DFT results

Crystal & Space group & Case & expt. & Functional & Remark & Result \\
\hline
β-PbF$_2$ & - & - & refractive index 1.7415 (cubic, single crystal, at 1000 nm) & LDA & of the electrons alone, at long wavelengths & refractive index 1.86; birefringence 0.000 \\
Hg$_3$Se$_2$Br$_2$ & C2/m & - & a = 17.529, b = 9.408, c = 9.775 Å (on the paper's own axes) & SCAN & - & lattice constant a 17.978 Å; lattice constant b 9.473 Å; lattice constant c 9.816 Å; cell angle β 90.53 degrees \\
NbKO$_3$ & Pm-3m & - & C11 255 GPa (cubic, high-temperature cubic phase), C12 80 GPa (cubic perovskite) & vdW-DF-cx & - & isotropic shear modulus 120 GPa; isotropic Young's modulus 297 GPa; isotropic Poisson's ratio 0.235; elastic constant C11 413 GPa; elastic constant C12 73.8 GPa; elastic constant C13 73.8 GPa \\
zinc-blende InSb & F-43m & - & a = 6.48 Å (300 K) & optB88-vdW & - & lattice constant a 6.612 Å \\
fluorite CdF$_2$ & Fm-3m & on the r2SCAN structure & refractive index 1.56 (C1 (fluorite), at 589 nm) & r2SCAN with independent particles and r2SCAN's gap, at 589 nm & - & refractive index 1.66; birefringence 0.000 \\
corundum-type V$_2$O$_3$ & - & - & - & r2SCAN+D3 & in its own antiferromagnetic order & net magnetic moment 0.00 μB/atom \\
delafossite AlCuO$_2$ & R-3m & - & static permittivity 5.5 (single crystal, along c, polarized infrared reflectance) & r2SCAN & - & static dielectric constant 9.0 \\
Ru$_3$Ba$_4$O$_{10}$ & Cmce & - & a = 5.776, b = 13.271, c = 13.083 Å (single crystal, 295 K, single-crystal X-ray diffraction, on the paper's own axes) & B3LYP & - & lattice constant a 5.857 Å; lattice constant b 13.353 Å; lattice constant c 13.282 Å \\
Mn2Mo3O8 & P63mc & - & volume 11.50 Å³/atom (diffraction) & BEEF-vdW & - & volume 11.8 Å³/atom \\
ε-TeI$_4$ & - & - & a = 16.12, c = 11.2 Å (tetragonal, X-ray diffraction) & rev-vdW-DF2 & - & lattice constant a 16.862 Å; lattice constant c 11.734 Å \\
D022 NbAl3 & I4/mmm & - & a = 3.841, c = 8.609 Å (D0_22) & optB88-vdW & - & lattice constant a 3.849 Å; lattice constant c 8.647 Å \\
yttrium gallium garnet (Ga$_5$Y$_3$O$_{12}$) & - & - & Debye temperature 585 K (garnet, from elastic constants) & RPBE & - & longitudinal speed of sound 6.66 km/s; transverse speed of sound 3.73 km/s; Debye temperature 535 K \\
galenobismutite (Bi$_2$PbS$_4$) & - & - & bulk modulus 43.9 GPa (galenobismutite, single crystal, single-crystal X-ray diffraction) & PBE & it relaxed far from the starting structure & bulk modulus 32 GPa \\
gray As & R-3m & - & C33 58.7 GPa (single crystal, ultrasonic pulse echo), C44 22.5 GPa (trigonal, single crystal, 298 K), C66 50 GPa (single crystal, ultrasonic pulse echo) & PBEsol & - & elastic constant C33 58.3 GPa; elastic constant C44 51.9 GPa; elastic constant C66 52.7 GPa \\
Pd$_3$Gd & Pm-3m & - & - & r2SCAN+D3 & - & spin moment of Gd 7.01 μB \\
β-Cs$_2$SO$_4$ & - & - & volume 20.00 Å³/atom (diffraction) & r2SCANh & - & volume 20.2 Å³/atom \\
fangite (Tl$_3$AsS$_4$) & - & - & - & PBE & - & formation energy -0.30 eV/atom \\
cervantite (SbO$_2$) & - & - & volume 12.90 Å³/atom (diffraction) & vdW-DF-cx & - & volume 13.1 Å³/atom \\
penroseite (NiSe$_2$) & - & - & volume 17.65 Å³/atom (diffraction) & AM05 & - & volume 16.4 Å³/atom \\
EuKPSe$_4$ & P2$_1$/m & - & - & rVV10 & - & formation energy -0.96 eV/atom \\
rock-salt SmTe & - & 4f electrons in the valence & - & HSE06 & - & net magnetic moment 3.00 μB/atom \\
Bi$_2$I$_4$O$_{13}$ & P2$_1$2$_1$2$_1$ & on the r2SCAN structure & - & LC-ωPBE & - & calculated band gap 9.56 eV \\
Pb$_3$Y$_5$ & P6$_3$/mcm & - & formation enthalpy -535.2 kJ/mol (direct isoperibol calorimetry) & PBEsol & - & formation energy -0.65 eV/atom \\
AlScO$_3$ perovskite & - & - & - & r2SCANh & - & calculated band gap 6.22 eV \\